## Li3As [Fm-3m]
PET-OMat-S (machine-learned potential) results
volume per atom: 14.3 Å3/atom
observed: Li3As (P63/mmc): volume = 16.27 Å³/atom (diffraction)